First-principles data

compound  symmetry  functional  result  expt.
tetragonal Np2Se5  P42/nmc, tetragonal  DFT-r2SCAN  Np local moment 3.48 μB  -
tetragonal V2Ru3In  P4/mmm, tetragonal  DFT-r2SCAN  V local moment 0.42 μB  -
ScHf2Co  Cmcm  DFT-r2SCAN  Sc local moment 0.10 μB; Co local moment 0.07 μB  -
Heusler CeCu2In  -  DFT-r2SCAN  Ce local moment 0.79 μB  ordered moment = 0.4 μB (single crystal, for Ce, neutron scattering)